Simulation summary

| Compound | Space group | Functional | Remark | Result | experiment |
|---|---|---|---|---|---|
| CeCo3B2 | P6/mmm | revTPSS | - | spin moment of Ce 0.00 μB; spin moment of Co 0.00 μB | - |
| Pd2In3 | P-3m1 | revTPSS | - | energy of formation -0.50 eV/atom | formation enthalpy = -276.1 kJ/mol (powder, 320 K, tin solution calorimetry) |
| L12 ScAl3 | Pm-3m | vdW-DF2 | - | bulk modulus 77 GPa | bulk modulus = 91.5 GPa (L12 ordered cubic, 298 K) |
| gamma'-MoC | P63/mmc | r2SCAN+D3 | - | volume 10.3 Å³/atom | - |
| RbAg2SbS4 | P3_221 | DFT-r2SCAN | - | cohesive energy 3.11 eV per atom | - |
| perovskite lanthanum indium oxide | - | r2SCAN+rVV10 | - | computed least direct gap 3.54 eV | - |
| B11 TiAg | P4/nmm | vdW-DF-cx | - | energy of formation -0.08 eV/atom | formation enthalpy = -3.199 kJ/mol (powder, direct synthesis calorimetry) |
| Tl2Hg3S4 | C2/c | revPBE+D3 | - | energy of formation -0.26 eV/atom | - |
| L12 LiAl3 | - | vdW-DF-cx | - | isotropic shear modulus 44.6 GPa; isotropic Young's modulus 109 GPa; isotropic Poisson's ratio 0.221; elastic constant C11 134 GPa; elastic constant C12 30.3 GPa; elastic constant C13 30.3 GPa | - |
| europous oxide (EuO) | Fm-3m | RPBE | - | net moment 3.50 μB/atom | saturation moment per atom = 3.5 μB (NaCl type, 0 K) |
| rhombohedral diantimony tritelluride | R-3m | OFR2 | - | isotropic shear modulus 14.9 GPa; isotropic Young's modulus 36.3 GPa; isotropic Poisson's ratio 0.221; elastic constant C11 68.3 GPa; elastic constant C12 18.1 GPa; elastic constant C13 11.6 GPa | shear modulus = 18 GPa (polycrystal, 300 K, resonant ultrasound), Young's modulus = 45 GPa (polycrystal, 300 K, resonant ultrasound) |
| barium boride (BaB6) | Pm-3m | BLYP | - | elastic constant C33 357 GPa; elastic constant C44 102 GPa; elastic constant C66 102 GPa | - |
| yttrium tritelluride (YTe3) | Cmcm | DFT-r2SCAN | - | longitudinal speed of sound 3.12 km/s; transverse speed of sound 1.75 km/s; Debye temperature 169 K | Debye temperature = 183.8 K (single crystal, calorimetric, relaxation calorimetry) |
| BeAlSiO4(OH) | P2_1/c | DFT-HSE06 | - | energy of formation -2.68 eV/atom | formation enthalpy = -2533 kJ/mol (euclase, 298 K) |
| dioptase (CuSiO3·H2O) | - | rVV10 | - | isotropic shear modulus 38.5 GPa; isotropic Young's modulus 101 GPa; isotropic Poisson's ratio 0.314; elastic constant C11 144 GPa; elastic constant C12 68.2 GPa; elastic constant C13 58.1 GPa | - |
| zinc-blende ZnTe | - | r2SCAN0 | - | TO phonon at Γ 179 cm⁻¹ | zone-centre TO phonon = 180 cm⁻¹ (zincblende, infrared absorption) |
| perovskite gadolinium scandium oxide | - | DFT-r2SCAN | in its own antiferromagnetic order | net moment 0.00 μB/atom | - |
| CuInTe2 | I-42d | DFT-r2SCAN | - | computed band gap 0.41 eV | band gap = 0.96 eV |
| K3Cr2P3S12 | P2_1/c | PBE+U | it relaxed far from the starting structure | spin moment of Cr 2.91 μB | - |
| diiron arsenide (Fe2As) | P4/nmm | rev-vdW-DF2 | - | volume 12.5 Å³/atom | volume = 13.10 Å³/atom (diffraction) |
| CsDyZnTe3 | Cmcm | B3LYP | 4f levels left out | computed band gap 2.58 eV | band gap = 2.12 eV (orthorhombic, approximate) |
| chromium germanium carbide MAX phase | - | DFT-PBE | in its own antiferromagnetic order | net moment 0.00 μB/atom | - |
| chalcopyrite AISe | I-42d | revPBE | - | energy of formation -0.41 eV/atom | formation enthalpy = -241.8 kJ/mol |
| SmCrO3 | Pnma | optB86b-vdW | - | lattice constant a 5.531 Å; lattice constant b 7.626 Å; lattice constant c 5.329 Å | a = 5.488, b = 7.626, c = 5.354 Å (powder, X-ray diffraction, on the paper's own axes) |